* Mg (Im-3m): EAM (force field) Voigt–Reuss–Hill shear modulus 19.22 GPa, VRH-averaged elastic modulus E 51.85 GPa, total-energy difference E − E_P63/mmc 7.13 meV atom⁻¹, Hill-averaged Poisson ratio 0.349; vs experiment: Mg (A3, P63/mmc): shear modulus = 17.3 GPa (298 K); Mg (P63/mmc): Poisson's ratio = 0.29 (isotropic); Mg (hexagonal, P63/mmc): Young's modulus = 45 GPa
* InTe (C2/m): PBE+D3(BJ) Voigt–Reuss–Hill shear modulus 16.84 GPa, VRH-averaged elastic modulus E 42.62 GPa, Hill-averaged Poisson ratio 0.265
* BaPbSn2O6 (P4/mmm): DFT (PBEsol) Voigt–Reuss–Hill shear modulus 89.76 GPa, VRH-averaged elastic modulus E 226.0 GPa, c11 282.7 GPa, c12 94.85 GPa, c13 90.87 GPa
* BeTe (F-43m): PET-OMAD-S (machine-learned potential) Voigt–Reuss–Hill shear modulus 38.43 GPa, VRH-averaged elastic modulus E 94.54 GPa, c11 94.59 GPa, c12 40.26 GPa, c44 48.49 GPa, Hill-averaged Poisson ratio 0.230; vs experiment: BeTe (F-43m): C11 = 89 GPa (film, Raman frequencies of folded acoustic phonons)
* GeSnO3 (Pm-3m): vdW-DF-cx Voigt–Reuss–Hill shear modulus 77.33 GPa, VRH-averaged elastic modulus E 200.8 GPa, c11 313.1 GPa, c12 92.70 GPa, c44 60.80 GPa
* Cu2O (Fm-3m): SevenNet-l3i5 (machine-learned potential) (remark: doubtful: the cell is unstable against strain in DFT) Voigt–Reuss–Hill shear modulus 11.04 GPa, VRH-averaged elastic modulus E 32.54 GPa, c11 240.5 GPa, c12 186.4 GPa, c44 5.45 GPa; vs experiment: Cu2O (Cu2O type, Pn-3m): shear modulus = 10.35 GPa (Hill average from single-crystal elastic constants, ultrasonic pulse); Cu2O (Pn-3m): Young's modulus = 30.12 GPa
* HfVCN (R3m): MACE-MPA-0 (machine-learned potential) Voigt–Reuss–Hill shear modulus 133.0 GPa, VRH-averaged elastic modulus E 337.9 GPa, c11 420.9 GPa, c12 149.8 GPa, c13 153.8 GPa, c33 448.1 GPa
* HgBe3S2Se2 (Pmm2): PET-MAD-S 1.6+D3(BJ) (machine-learned potential) Voigt–Reuss–Hill shear modulus 39.38 GPa, VRH-averaged elastic modulus E 101.2 GPa, Hill-averaged Poisson ratio 0.285, polycrystalline P-wave velocity 5.025 km/s, transverse wave speed cT in a polycrystalline solid 2.757 km/s, Debye temperature from elastic constants 349.1 K